{"compound": "Fe3Rh2Pd", "space_group": "P4/mmm", "method": "r2SCAN meta-GGA", "modulus of rigidity [GPa]": 65.1, "E [GPa]": 176, "Poisson's ratio ν": 0.35, "mass density [g cm⁻³]": 9.75, "bulk modulus [GPa]": 195, "universal elastic anisotropy (AU)": 1.5}
{"compound": "monoclinic SrAg2SiSe2S2", "space_group": "C2", "method": "r2SCAN meta-GGA", "modulus of rigidity [GPa]": 17.0, "E [GPa]": 45.2, "Poisson's ratio ν": 0.33, "mass density [g cm⁻³]": 4.87, "bulk modulus [GPa]": 40.8, "universal elastic anisotropy (AU)": 0.63}
{"compound": "monoclinic Ta2O3(SO3)2", "space_group": "P21/c", "method": "r2SCAN meta-GGA", "modulus of rigidity [GPa]": 38.8, "E [GPa]": 98.9, "Poisson's ratio ν": 0.27, "mass density [g cm⁻³]": 5.20, "bulk modulus [GPa]": 72.7, "universal elastic anisotropy (AU)": 0.56}
{"compound": "CaLaV2O6", "space_group": "Pm", "method": "r2SCAN+U", "modulus of rigidity [GPa]": 95.4, "E [GPa]": 244, "Poisson's ratio ν": 0.28, "mass density [g cm⁻³]": 5.46, "bulk modulus [GPa]": 186, "universal elastic anisotropy (AU)": 0.07}
{"compound": "monoclinic yttrium oxide (Y2O3)", "space_group": "P21/m", "lab value": "Y2O3 (Ia-3): shear modulus = 69.6 GPa (ceramic, 298 K, extrapolated to zero porosity), Young's modulus = 171.5 GPa, Poisson's ratio = 0.299 (polycrystal, 99.7% dense, ultrasonic), bulk modulus = 148.9 GPa (polycrystal, 99.7% dense, ultrasonic); Y2O3 (cubic, Ia-3): density = 5.03 g/cm³ (X-ray density)", "method": "r2SCAN meta-GGA", "modulus of rigidity [GPa]": 51.4, "E [GPa]": 138, "Poisson's ratio ν": 0.35, "mass density [g cm⁻³]": 5.47, "bulk modulus [GPa]": 150, "universal elastic anisotropy (AU)": 4.3}
{"compound": "rhombohedral barium rhodium oxide Ba8Rh3O", "space_group": "R-3m", "method": "r2SCAN+rVV10", "modulus of rigidity [GPa]": 5.6, "E [GPa]": 14.9, "Poisson's ratio ν": 0.33, "mass density [g cm⁻³]": 4.98, "bulk modulus [GPa]": 13.4, "universal elastic anisotropy (AU)": 4.6}
{"compound": "monoclinic La2PN", "space_group": "P2/c", "method": "r2SCAN meta-GGA", "modulus of rigidity [GPa]": 36.0, "E [GPa]": 88.7, "Poisson's ratio ν": 0.23, "mass density [g cm⁻³]": 5.45, "bulk modulus [GPa]": 54.0, "universal elastic anisotropy (AU)": 0.74}
{"compound": "trigonal barium manganese ruthenium oxide Ba3MnRu2O9", "space_group": "P-3m1", "method": "r2SCAN+U", "modulus of rigidity [GPa]": 76.8, "E [GPa]": 196, "Poisson's ratio ν": 0.27, "mass density [g cm⁻³]": 6.77, "bulk modulus [GPa]": 144, "universal elastic anisotropy (AU)": 0.18}
{"compound": "tetragonal Nb-Rh-Pt-Zn compound NbRhPtZn", "space_group": "I-4m2", "method": "r2SCAN meta-GGA", "modulus of rigidity [GPa]": 78.2, "E [GPa]": 211, "Poisson's ratio ν": 0.35, "mass density [g cm⁻³]": 12.7, "bulk modulus [GPa]": 228, "universal elastic anisotropy (AU)": 1.8}
{"compound": "tetragonal Mo-Fe-Ni compound MoFe2Ni", "space_group": "I-4m2", "method": "r2SCAN meta-GGA", "modulus of rigidity [GPa]": 75.9, "E [GPa]": 202, "Poisson's ratio ν": 0.33, "mass density [g cm⁻³]": 9.08, "bulk modulus [GPa]": 200, "universal elastic anisotropy (AU)": 1.9}
{"compound": "Sc8SbTe3", "space_group": "Pm", "method": "r2SCAN meta-GGA", "modulus of rigidity [GPa]": 44.3, "E [GPa]": 110, "Poisson's ratio ν": 0.25, "mass density [g cm⁻³]": 5.02, "bulk modulus [GPa]": 72.9, "universal elastic anisotropy (AU)": 0.30}
{"compound": "tetragonal Ag2AuGeTe4", "space_group": "I-42m", "method": "r2SCAN+rVV10", "modulus of rigidity [GPa]": 11.8, "E [GPa]": 32.9, "Poisson's ratio ν": 0.40, "mass density [g cm⁻³]": 6.85, "bulk modulus [GPa]": 53.0, "universal elastic anisotropy (AU)": 1.1}
{"compound": "NdOCl", "space_group": "P4/nmm", "method": "r2SCAN meta-GGA", "modulus of rigidity [GPa]": 39.9, "E [GPa]": 103, "Poisson's ratio ν": 0.29, "mass density [g cm⁻³]": 5.82, "bulk modulus [GPa]": 82.7, "universal elastic anisotropy (AU)": 0.51}
{"compound": "hexagonal gadolinium antimonide Gd5Sb3", "space_group": "P63/mcm", "method": "r2SCAN+rVV10", "modulus of rigidity [GPa]": 35.8, "E [GPa]": 91.0, "Poisson's ratio ν": 0.27, "mass density [g cm⁻³]": 8.45, "bulk modulus [GPa]": 65.4, "universal elastic anisotropy (AU)": 0.25}
{"compound": "monoclinic Ca2V(PO4)(P2O7)", "space_group": "P21/c", "method": "r2SCAN+U", "modulus of rigidity [GPa]": 47.5, "E [GPa]": 120, "Poisson's ratio ν": 0.27, "mass density [g cm⁻³]": 3.32, "bulk modulus [GPa]": 83.6, "universal elastic anisotropy (AU)": 0.46}
{"compound": "monoclinic barium gallium iodide Ba5GaI5", "space_group": "C2/m", "method": "r2SCAN+rVV10", "modulus of rigidity [GPa]": 8.1, "E [GPa]": 20.2, "Poisson's ratio ν": 0.25, "mass density [g cm⁻³]": 4.47, "bulk modulus [GPa]": 12.2, "universal elastic anisotropy (AU)": 3.6}
{"compound": "hexagonal cesium vanadium trichloride (CsVCl3)", "space_group": "P63/mmc", "method": "r2SCAN+U+rVV10", "modulus of rigidity [GPa]": 11.3, "E [GPa]": 28.8, "Poisson's ratio ν": 0.28, "mass density [g cm⁻³]": 3.59, "bulk modulus [GPa]": 21.4, "universal elastic anisotropy (AU)": 0.88}
{"compound": "Co2RuGa3", "space_group": "P4/mmm", "method": "r2SCAN meta-GGA", "modulus of rigidity [GPa]": 100, "E [GPa]": 253, "Poisson's ratio ν": 0.27, "mass density [g cm⁻³]": 9.59, "bulk modulus [GPa]": 180, "universal elastic anisotropy (AU)": 0.19}
{"compound": "triclinic C11H12ClNO4", "space_group": "P-1", "method": "r2SCAN+rVV10", "modulus of rigidity [GPa]": 6.2, "E [GPa]": 16.7, "Poisson's ratio ν": 0.34, "mass density [g cm⁻³]": 1.59, "bulk modulus [GPa]": 15.6, "universal elastic anisotropy (AU)": 5.7}
{"compound": "SrMgIrZn", "space_group": "R3m", "method": "r2SCAN meta-GGA", "modulus of rigidity [GPa]": 22.7, "E [GPa]": 60.2, "Poisson's ratio ν": 0.32, "mass density [g cm⁻³]": 6.49, "bulk modulus [GPa]": 52.1, "universal elastic anisotropy (AU)": 0.65}
{"compound": "tetragonal Ni-Rh-Pt compound Ni2Rh5Pt", "space_group": "I4/mmm", "method": "r2SCAN meta-GGA", "modulus of rigidity [GPa]": 129, "E [GPa]": 331, "Poisson's ratio ν": 0.28, "mass density [g cm⁻³]": 12.9, "bulk modulus [GPa]": 254, "universal elastic anisotropy (AU)": 0.40}
{"compound": "N-melilite (Y2Si3O3N4)", "method": "r2SCAN meta-GGA", "modulus of rigidity [GPa]": 102, "E [GPa]": 255, "Poisson's ratio ν": 0.25, "mass density [g cm⁻³]": 4.30, "bulk modulus [GPa]": 170, "universal elastic anisotropy (AU)": 0.14}
{"compound": "monoclinic sodium copper tin selenide Na3CuSnSe4", "space_group": "P21/c", "lab value": "Na3CuSnSe4 (phase not stated): density = 4.02 g/cm³ (calculated from X-ray cell, separate determination)", "method": "r2SCAN+rVV10", "modulus of rigidity [GPa]": 12.6, "E [GPa]": 33.1, "Poisson's ratio ν": 0.31, "mass density [g cm⁻³]": 4.24, "bulk modulus [GPa]": 28.2, "universal elastic anisotropy (AU)": 0.44}
{"compound": "VCrMnAl", "space_group": "F-43m", "method": "r2SCAN meta-GGA", "modulus of rigidity [GPa]": 116, "E [GPa]": 269, "Poisson's ratio ν": 0.16, "mass density [g cm⁻³]": 5.86, "bulk modulus [GPa]": 132, "universal elastic anisotropy (AU)": 0.13}